- BaGaAlSeS3 (space group Aem2): r2SCAN mean interatomic distance between selenium and its 2 nearest neighbouring atoms 2.405 Å
- Mg5Pd (space group P4/mmm), neutral Pd vacancy, 24-atom host supercell: r2SCAN DOS near EF (about ±0.4 eV) 0.355 states/eV per atom
- Cu4In3AlO8 (space group C2/m), neutral O self-interstitial, 32-atom host supercell: r2SCAN+D4 total spin moment ms of the cell 2 μB, largest local spin magnetic moment μ_spin 0.412 μB
- HfTiNiSi2(100) slab (space group I-4m2), 3.8 Å thick film: HSE06 computed band gap 0.28 eV
- Mn8N(111) slab (space group Fm-3m), 12.4 Å thick film: PBEsol (remark: doubtful) average distance from each atom to its closest neighbor 2.004 Å, distance between the top and bottom atomic planes of the slab 10.33 Å, shortest interatomic distance d_min 1.854 Å
- orthorhombic TlO4Cl (space group Pnma), (001) surface, 11.2 Å film: r2SCAN+rVV10 ionization potential (IP) 7.61 eV
- Ca2Mg10Al3Ga (space group C2): HSE06 formation energy from the elements -0.09 eV atom⁻¹
- In3Te2(11-20) slab (space group R-3m), 4.3 Å thick film: r2SCAN (remark: doubtful: it includes the strain energy of another functional's geometry) surface energy γ 0.27 J/m2
- TiTa3V8 (space group P3m1), neutral V vacancy (site 1 of 4), 36-atom cell, from the pure elements: PBEsol E_f 2.58 eV
- KNa2Pb2Cl8 (space group P-1): PBEsol (remark: doubtful: it relaxed to a cell whose proportions differ from the given one's by over 8%) DOS near EF (about ±0.4 eV) 0.306 states/eV per atom, ΔH_mix relative to K3Pb2Cl8 (P-1) and Na3Pb2Cl8 (P-1) 16.69 meV atom⁻¹
- SrPb2O2Cl2 (space group C2/m), neutral antisite Sr on the Pb sublattice, 28-atom host supercell: r2SCAN+rVV10 mean radial shift ⟨Δr⟩ of the defect's first neighbours (negative if inward) 0.063 Å, max. displacement of host atoms 0.500 Å
- CsCl-type PdAl, Nb dopant on an Al site, 1/16 substitution: r2SCAN+D3(BJ)-ATM (remark: doubtful) substitution energy E_sub 2.40 eV
- SrVZnF6(11-20) slab (space group P312), 5.4 Å thick film: HSE06 largest local spin magnetic moment μ_spin 2.343 μB
- VPt3 (space group Pm-3m), Mg substituting for Pt, 16.7% Mg: PBEsol mean distance between the dopant and its 12 nearest neighbours 2.748 Å, volumetric strain based on volume per atom 1.210 %
- Tl4ZrS4 (space group C2/m), P dopant on a S site (2-fold site), 1/12 substitution: HSE06 computed largest eigenvalue gap in the neighborhood of the Fermi level 1.364 eV, computed occupied-unoccupied gap 0.000 eV
- Bi2O2Se (space group I4/mmm), Gd substituting for Bi, 1 in 10: PBEsol computed largest eigenvalue gap in the neighborhood of the Fermi level 0.871 eV, computed occupied-unoccupied gap 0.871 eV
- Y2C3N6 (space group R-3c): B1WC computed largest eigenvalue gap in the neighborhood of the Fermi level 5.192 eV, computed occupied-unoccupied gap 5.192 eV
- WRhPt (space group Imm2): r2SCAN+SOC (remark: doubtful: it includes the strain energy of another functional's geometry) formation energy from the elements -0.29 eV atom⁻¹
- ZrS2(001) slab (space group Fd-3m), 5.1 Å thick film: PBEsol ionization potential (IP) 5.98 eV [expt.: ZrS2 (P-3m1): ionisation energy 6.9 eV (single crystal, (001) face, photoemission threshold)]
- CoPdCuSn(11-20) slab (space group P3m1), 5.8 Å thick film: PBEsol computed band gap 0.00 eV
- Li2MgCoF6 (space group R3), neutral F vacancy (site 1 of 2), 40-atom host supercell: HSE06 total spin moment ms of the cell 11 μB, largest local spin magnetic moment μ_spin 2.731 μB
- Zr6RuIn (space group R-3), neutral In vacancy, 32-atom supercell, elemental reference states: r2SCAN E_f 3.62 eV
- Co4Al3Ga5 (space group P-43m): WC (remark: doubtful: it includes the strain energy of another functional's geometry) ΔH_mix relative to CoAl2 (Fm-3m) and CoGa2 (Fm-3m) -3.410 meV atom⁻¹
- HfZrCo2Ni2Zn2 (space group P-4m2): MS-B86bl DOS near EF (about ±0.4 eV) 0.701 states/eV per atom
- FeF2(110) slab (space group C2/m), 9.2 Å thick film: r2SCAN (remark: not the ground state) largest local spin magnetic moment μ_spin 3.791 μB
- Hf3Zr3VBi2 (space group P31m): r2SCAN unit-cell edge length a 7.814 Å, unit-cell parameter c 3.809 Å
- Al2MnWO8 (space group Cmmm): PBEsol largest local spin magnetic moment μ_spin 2.450 μB
- orthorhombic LaInO3, Y dopant on a La site, 1/8 substitution: r2SCAN substitution energy E_sub 0.04 eV
- Mg4ScZn5(110) slab (space group P4/mmm), 6.9 Å thick film: r2SCAN average distance from each atom to its closest neighbor 2.808 Å, shortest interatomic distance d_min 2.779 Å
- MgMo4Ir5 (space group P4/mmm), neutral Mg vacancy, 40-atom host supercell: r2SCAN mean radial shift ⟨Δr⟩ of the defect's first neighbours (negative if inward) -0.022 Å, max. displacement of host atoms 0.094 Å
- La2Pt3HfGe4 (space group P-4m2), Al dopant on a Pt site (4-fold site), 8.33% Al doping: r2SCAN DOS near EF (about ±0.4 eV) 0.342 states/eV per atom
- Ga2Al3O8(100) slab (space group C2/m), 13.5 Å thick film: HISS DOS near EF (about ±0.2 eV) 0.403 states/eV per atom